Simulation summary

Compound, Space group, Case, Theory, Remark, Result, expt.
the gas-phase silylation SiH(CH3)3 + Si2H6 → CH3SiH(CH3)SiH3 + SiH3CH3, -, -, r2SCAN-D4//ωB97X-D3(BJ), not checked against measurements, enthalpy of the singlet transition state relative to the separated reactants at 298 K 328.1 kJ mol⁻¹, -
the gas-phase dissociation SnMe → Sn + CH3, -, -, CCSD(T)//ωB97X-D3(BJ), not checked against measurements; an atom's spin-orbit lowering may be too small, 0 K bond dissociation energy 2.22 eV, -
"otherwise clean Si(001)-2×1, with its top layer of Ge", -, "reaction SiCl3* → SiCl2* + Cl* (decomposition of an adsorbed fragment; the group's Cl moves to a surface Ge atom that is two bonds from its site, and its Si atom bonds to a surface Ge atom that is two bonds from its site) at the two atoms of one dimer (Ge-SiCl3 and Ge-Cl), 2.36 nm² cell", transition-state theory on rev-vdW-DF2//r2SCAN+rVV10, "r2SCAN+rVV10 missed its lab check on barriers; a state with two lone dangling bonds may have a lower, spin-polarized form", log10 of k in 1/s for the activated step at a temperature of 400 °C 4.5; log10 of k in 1/s for the activated step at a temperature of 600 °C 6.5; log10 of k in 1/s for the activated step at a temperature of 800 °C 7.8; log10 of k in 1/s for the activated step at a temperature of 1000 °C 8.6, -
surface reaction CpH_ads → Cp_ads + H_ads on NbSi2(10-12) with Si termination, -, -, harmonic transition-state theory on rev-vdW-DF2, this method missed its lab check on barriers; the surface itself rearranges, "log10 of the rate constant of the forward reaction in s⁻¹ at 200 °C 4.5; log10 of the rate constant of the forward reaction in s⁻¹ at 300 °C 6.2; log10 of the rate constant of the forward reaction in s⁻¹ at 400 °C 7.4; log10 of the reverse rate constant in s⁻¹ at 300 °C, per site at unit coverages 4.6; reactive sticking coefficient at 300 °C (log10) -0.6", -
c-BN, -, "Al_i, charge +3, no free-carrier scattering", r2SCAN + T-matrix and Boltzmann transport, this method missed its lab check on dopants that give free carriers; the defect's scattering is probably a little low, "defect concentration giving Δκ_L/κ_L,0 = −10% at 300 K 2.5e+18 cm⁻³; defect concentration giving Δκ_L/κ_L,0 = −50% at 300 K 3.9e+19 cm⁻³", -
the gas-phase ligand exchange MoF6 + SiH2Cl2 → MoHF5 + SiHCl2F, -, -, ωB97M-V//ωB97X-D3(BJ), not checked against measurements, enthalpy change of the reaction at 298 K -33.4 kJ mol⁻¹; Gibbs free energy of reaction at 100 °C and 1 bar -43.4 kJ mol⁻¹; Gibbs free energy of reaction at 200 °C and 1 bar -46.1 kJ mol⁻¹; Gibbs free energy of reaction at 300 °C and 1 bar -48.7 kJ mol⁻¹; Gibbs free energy of reaction at 400 °C and 1 bar -51.2 kJ mol⁻¹, -
As on Se's site in free-standing monolayer 1T-PtSe2, -, -, r2SCAN+rVV10, such values missed their lab check, charge-state transition level (+/0) referenced to the VBM -0.11 eV; charge-state transition level (+/0) under the CBM 1.69 eV; position of the +1/0 defect transition level relative to E_vac -6.06 eV; charge-state transition level (0/-) referenced to the VBM 0.82 eV; charge-state transition level (0/-) under the CBM 0.75 eV; position of the 0/-1 defect transition level relative to E_vac -5.13 eV, -
isolated Ar⁰–Rb⁰ atom pair, -, "lowest electronic state found, classical scattering by the repulsive part of the potential, by centre-of-mass energy", scalar-relativistic LDA, not checked against measurements, diffusion cross section at 100 eV 4.45 Å²; diffusion cross section at 300 eV 2.51 Å²; diffusion cross section at 1000 eV 1.19 Å²; diffusion cross section at 3000 eV 0.568 Å², -
a shorted capacitor of polar (Pca21) ZrO2 (111) between N-ended VN(111) electrodes, -, "6 cation planes thick, rock-salt VN strained to fit the film, abrupt single-domain model, polarization counted from cubic fluorite, at the interface that the polarization points away from", r2SCAN+rVV10, not checked against measurements; the electrode is strained by up to 6.5%; an electrode reconstructed, surface density of contacts between the film's O and the electrode's V 4.4 per nm²; shortest contact distance between film O and electrode V atoms 1.82 Å; mean separation of film O and electrode V atoms in contact across the interface 1.88 Å; surface density of contacts between the film's Zr and the electrode's V 10.9 per nm²; shortest contact distance between film Zr and electrode V atoms 3.34 Å; mean separation of film Zr and electrode V atoms in contact across the interface 3.52 Å, -
Li3Zn2Sn4, P63/mmc, -, DFT (r2SCAN), -, unit-cell parameter a 4.509 Å; lattice constant c 22.128 Å, "a = 4.528, c = 22.119 Å (293 K, diffraction)"
α-cristobalite SiO2(101) with 4.9 single silanols per nm², -, "Al atom (in AlClHO; bonded to O and Cl, and to 2 O of the surface) of the adsorbed product of the step O-AlCl2* + H2O → O-AlCl(OH)* + HCl (earlier: AlCl3 monomer binds at O-H and loses Cl as HCl), coverage 0.61 per nm²", r2SCAN on r2SCAN+rVV10 geometries, the product may have lower forms, "Bader effective charge of aluminum in the ground state 2.47 e; Bader atomic charge q(Al) in the core-hole final state, hole charge counted 2.88 e; adsorbate's uptake of Bader electrons in response to core ionisation (overstates the charge transfer) 0.26", -
"amorphous multicomponent oxide with In, Ga and Zn cations in a mole ratio of 5:1:3", -, "In atom (bonded to 5 O and 1 H; to 5 O without the defect; 2.42 Å from the defect) at interstitial H (charge -1; as H on metal; nearest metals In at 1.8 Å, In at 2.3 Å, In at 2.4 Å, Zn at 2.7 Å and In at 3.4 Å)", LAK on r2SCAN geometries, "such values missed their lab check, which had only other elements; a learned potential made the glass; usually not the lowest form at this charge; includes a lasting rearrangement of the glass", quadrupole coupling constant C_Q of ¹¹⁵In 358 MHz, -
SiF4 on the mixed nickel/silicon-terminated NiSi (111) surface, -, -, detailed balance with unit sticking on r2SCAN+rVV10//rev-vdW-DF2, the same calculation in rev-vdW-DF2 missed its lab check on binding energies, common logarithm of the desorption rate coefficient k_des in s⁻¹ at 200 °C 12.5; common logarithm of the desorption rate coefficient k_des in s⁻¹ at 300 °C 12.8; common logarithm of the desorption rate coefficient k_des in s⁻¹ at 400 °C 12.9, -
dissociative attachment process e + InF2Br → F⁻ + InFBr in the gas phase, -, -, B2GP-PLYP-D3(BJ)//ωB97X-D3(BJ), not checked against measurements, minimum energy thermochemically required for the reaction at 0 K 1.00 eV, -
amorphous indium gallium oxide with an atomic In:Ga ratio of 2:1, -, "O atom (bonded to 2 In and 2 Ga; 3.63 Å from the defect) at an O vacancy holding two H (charge +2; as one H on metal and a hydroxyl; the missing O was bonded to 3 In and 1 Ga; nearest metals In at 2.1 Å, Ga at 2.1 Å, In at 2.4 Å, In at 2.6 Å and In at 3.3 Å)", LAK on r2SCAN geometries, such values missed their lab check; a learned potential made the glass, oxygen-17 quadrupolar coupling C_Q 2.62 MHz, -
a-Si3N4 with 4.3 NH2/nm² and 4.3 NH/nm², -, "tricarbonyl(trimethylenemethane)ruthenium adsorbed on a full inhibitor layer of hexafluoroacetylacetone (enol) (bound by Hhfac + NH2* → C5HO2F6* + NH3; 1.7 per nm²), 1.16 nm² cell", r2SCAN+rVV10, one patch of a glass that a learned potential made; the slab has a lower form, shortest distance from the molecule's H to an inhibitor's F 2.48 Å; precursor Ru height relative to the top of the undisturbed layer (highest heavy atom) 1.4 Å; net charge of the adsorbed molecule by Bader charge analysis 0.02 e, -